DFT results

[r²SCAN] Co2Ga3Mn (P-3m1): largest local moment = 3.39 μB, saturation magnetisation μ_0M_s = 0.77 T, spin polarization ratio at the Fermi energy (absolute value) = 9 %, energy change from FM to the most stable non-FM ordering = 18 meV per magnetic atom
[HSE] CuGaSe4Si (I-4): lowest E_f (antisite pair) = 0.52 eV
[HSEsol] Be15Hg17Te32 (I-4), non-spin-polarized: calculated density = 7.19 g/cm³
[r2SCAN+rVV10] Pb3TiO5 (P21): volume = 17 A^3/atom
[r2SCAN+rVV10] BiGa2La5 (I4/mcm): crystal elongation from the Wulff construction = 1, flatness of the equilibrium crystal shape = 1.166, percentage of total facet area from the dominant form in the equilibrium morphology = 20 %, weighted surface energy of the Wulff shape = 0.96 J/m2, 5 nm particle formation energy = -0.475 eV per atom, Wadell sphericity of the Wulff polyhedron = 0.96
[r2SCAN+rVV10] rhombohedral perovskite CuLaO3: calculated density = 7.32 g/cm³, ΔE vs. competing phases = -49 meV/atom, crystal binding energy relative to isolated atoms = 5.72 eV per atom
[r²SCAN] CuScSi (P-62m): calculated band gap = 0.0 eV
[HSE] MgZnSeS (P3m1): calculated band gap = 3.1 eV
[r²SCAN] Al6MnTa6 (R-3m), (10-11) surface plane: work function = 4.1 eV
[r²SCAN] HfTi2P (Cmcm): G-modulus = 87 GPa, Young's modulus = 218 GPa
[r²SCAN] La2Sb (I4/mmm), (112) surface plane: surface energy σ = 0.7 J/m2
[r²SCAN] Ca4S3Se (Pm-3m): incompressibility = 59 GPa
[DFT-LDA] ThCr2Si2C (P4/mmm), (001) surface, no spin: surface energy σ = 2.1 J/m2
[r²SCAN] Mn3Ta (Fm-3m): G-modulus = 66 GPa, Young's modulus = 165 GPa
[HSE] popovite (As2Cu5O10): magnetic moment per atom = 0.0 μB/atom
[r²SCAN] Ti2Ni21B6 (Fm-3m), (100) surface, no spin: surface energy σ = 2.8 J/m2
[HSE] SSr2Te (R-3m): calculated minimum vertical gap between the valence and conduction bands = 3.14 eV
[r²SCAN] FeUZn2 (P21/m), (120) surface plane: surface energy σ = 1.3 J/m2
[GGA-PBEsol] Ge3La5 (P63/mcm), (10-12) surface plane: work function = 3.0 eV
[r2SCAN+rVV10] CaPb3Se4 (Cmmm): calculated density = 7.17 g/cm³, ΔE vs. competing phases = 15 meV/atom, crystal binding energy relative to isolated atoms = 3.86 eV per atom
[r2SCAN, of the electrons alone, at long wavelengths] beta-Y2Si2O7 (C2/m): refr. index = 1.749, double refraction = 0.063; vs experimental value: Y2Si2O7 (phase not stated): refractive index 1.738 (at 589 nm, middle principal value)
[r²SCAN] BNbNi (Cmcm): volume = 11 A^3/atom; vs experimental value: volume 11.41 Å³/atom (diffraction)
[r2SCAN+rVV10] PdTe4 (Pmna): exfoliation energy per unit area = 28.0 meV Å⁻²
[r²SCAN] TiCo7 (Fm-3m): magnetic moment per atom = 1.3 μB/atom